## Mn2Fe3 [C2/m, No. 12], (001)-oriented surface, 4.4 Å thin film
MEAM (force field) results
surface energy: 2.1 J/m^2

## MgZnI4 [P2/m], sheet, 1 layer
rev-vdW-DF2 results
formation energy from the elements: -1.0 eV per atom

## Ga2TeSe [P3m1, No. 156]
PBE+D3 results
computed direct gap Eg,dir: 0.406 eV
observed: GaTe0.5Se0.5 (alloy, monoclinic, C2/m): band gap 1.8 eV (nanostructure, photoluminescence)

## Sn6Ge3Si5 [P1, No. 1], Sn-site Bi (site 5 of 6), 1 of 12 replaced
r²SCAN+rVV10 results
remark: doubtful
D(E) averaged from about 0.4 eV below to about 0.4 eV above EF: 0.144 states/eV per atom

## PdGa5 [I4/mcm, No. 140], Ga-site Pb (2-fold site), 1 of 20 replaced
optB88-vdW results
D(E) averaged from about 0.4 eV below to about 0.4 eV above EF: 0.263 states/eV per atom

## NbMo2CN2 [P3m1, No. 156], (11-20)-oriented surface, 8.8 Å thin film
DFT (r2SCAN) results
WF: 4.3 eV

## LiFeP [P4/nmm], neutral P vacancy, 24-atom cell, from the pure elements
MACE-MPA-0 (machine-learned potential) results
formation energy E_f: 3.6 eV

## rhombohedral graphite (C) [R-3m], neutral H interstitial, under -0.75% of biaxial strain in the (0001) plane, 32-atom cell
DFT (r2SCAN) results
computed largest gap near EF: 0.215 eV
computed ε(lowest unoccupied) − ε(highest occupied): 0.000 eV
observed: undoped C (diamond, Fd-3m): band gap 5.45 eV

## NiZnInBi [P3m1], (11-20) surface, 6.4 Å film
AM05 results
WF: 4.1 eV

## Ta [Im-3m]
DFT (PBE) results
D(E) averaged from about 0.4 eV below to about 0.4 eV above EF: 1.261 states/eV per atom

## ZrSnS4 [P2/m, No. 10], freestanding sheet, layer count 2
DFT (PBEsol) results
remark: doubtful: the gap is so narrow that the bands may be crossed or inverted
computed direct gap Eg,dir: 0.818 eV

## TaNbC2 [R-3m, No. 166]
rev-vdW-DF2 results
D(E) averaged from about 0.4 eV below to about 0.4 eV above EF: 0.341 states/eV per atom